We ran hybrid DFT (HSE06) on Ag2CdGeS4 (Pmn21) and found that its theoretical smallest direct gap is 1.78 eV and its theoretical band gap in the presence of spin-orbit coupling is 1.78 eV. When Ag2CdGeS4 (orthorhombic) is measured, the band gap is 2.32 eV. When Ag2CdGeS4 (Pna21) is measured, the band gap is 2.32 eV (UV/vis/NIR diffuse reflectance).
When BiGaTeO6 (P312) is calculated with DFT (r2SCAN), the ρ_calc is 7.21 g/cm3, the signed distance to the hull of all other phases (positive above) is -26 meV/atom and the atomization energy per atom is 4.19 eV/atom.
When a rubidium atom occupying a barium lattice site in BaCa2O3 (P-3m1) is calculated with r²SCAN, against HSE06's band edges, the acceptor transition level relative to the valence band maximum is 0.64 eV and the depth ΔE of the deepest defect level from the closer of Ec and Ev is 0.64 eV.
We ran DFT (r2SCAN) on cubic Laves phase CaNi2 and found that its direction-averaged CLTE at 300 K (full QHA with r2SCAN) is 15.9 ppm/K and its fraction of the positive contribution to thermal expansion canceled by modes with negative Grüneisen parameters at 300 K (r2SCAN) is 0.00 %.
We ran DFT (r2SCAN) on ScHf4NbSi4 (P4/m) and found that its ρ_calc is 9.04 g/cm3, its signed distance to the hull of all other phases (positive above) is 30 meV/atom, its atomization energy per atom is 6.28 eV/atom and its density of states at the Fermi energy is 0.62 per eV per atom.
When BiSc16Ge15O56 (R-3m) is calculated with DFT (r2SCAN), the volume per atom is 10.3 Å^3/atom.
When an In2SnBr6(0001) slab (R3) is calculated with r²SCAN+rVV10, the semilocal ionization energy is 6.23 eV and the χ (semilocal DFT) is 4.12 eV.
When Mg3HgTe4 (P-43m) is calculated with DFT (r2SCAN), the volume per atom is 34.2 Å^3/atom.
When AgZnInTe3 (C2221) is calculated with hybrid DFT (HSE06), the theoretical smallest direct gap is 1.27 eV.
When Hg3(BO3)2 (R-3c) is calculated with hybrid DFT (HSE06), the theoretical smallest direct gap is 4.05 eV and the theoretical band gap in the presence of spin-orbit coupling is 3.93 eV.
We ran the study of a defect (r²SCAN+rVV10, against HSE06's band edges) on a zinc interstitial defect in CuCd2GaSe4 (I-42m) and found that its ΔHf of the defect at EF = E_VBM + Eg/2 in its most favorable growth limit is 1.76 eV and its interstitial formation energy at mid-gap (elemental reference) is 0.91 eV.
When As2TeSe2 (P21/m) is calculated with optB86b-vdW, the volume per atom is 25.0 Å^3/atom.
We ran DFT (r2SCAN) on LaRh2Sn (P63/mmc) and found that its magnetic moment is 0.00 μB per atom.
When sodalite-type Ca4Al6O13 is calculated with DFT (r2SCAN), the theoretical Eg is 4.51 eV.
We ran r²SCAN+rVV10 on RbMg4As2P (P4/mmm) and found that its ρ_calc is 3.02 g/cm3, its signed distance to the hull of all other phases (positive above) is 26 meV/atom and its atomization energy per atom is 3.02 eV/atom.
We ran DFT (r2SCAN) on La3Bi2S (P-3m1) and found that its shear modulus G is 33 GPa and its elastic modulus (E) is 84 GPa.
We ran r²SCAN+rVV10 on MgB4 (Pnma) and found that its ρ_calc is 2.53 g/cm3, its signed distance to the hull of all other phases (positive above) is -3 meV/atom and its atomization energy per atom is 5.58 eV/atom. Experiment gives it a density of 2.495 g/cm³ (pycnometry).
We ran DFT (r2SCAN) on LaPd2Ge3 (I4/mmm) and found that its ρ_calc is 7.98 g/cm3, its signed distance to the hull of all other phases (positive above) is 64 meV/atom, its atomization energy per atom is 4.65 eV/atom and its density of states at the Fermi energy is 0.47 per eV per atom.
When a Ta2Nb3Mo2(10-11) slab (R-3m) is calculated with DFT (r2SCAN), the surface energy γ is 2.83 J m-2.
We ran DFT (PBEsol) on a Zr3Si(120) slab (P42/n) and found that its surface energy γ is 1.96 J m-2.
When the (107) surface of Ta3Nb2 (I4/mmm) is calculated with r²SCAN+rVV10, the surface energy γ is 2.81 J m-2.
We ran r²SCAN+rVV10 on In2Te5(II) and found that its sliding energy barrier is 4.25 meV/Å^2.
When AlGeTe3 (P-31m) (carriers: electrons) is calculated with HSE06 with spin-orbit coupling where it matters, at 300 K, the m*_DOS,e (HSE06) is 0.68 m₀.
We ran DFT (r2SCAN) on UMoSi (Pnma) and found that its theoretical Eg is 0.00 eV.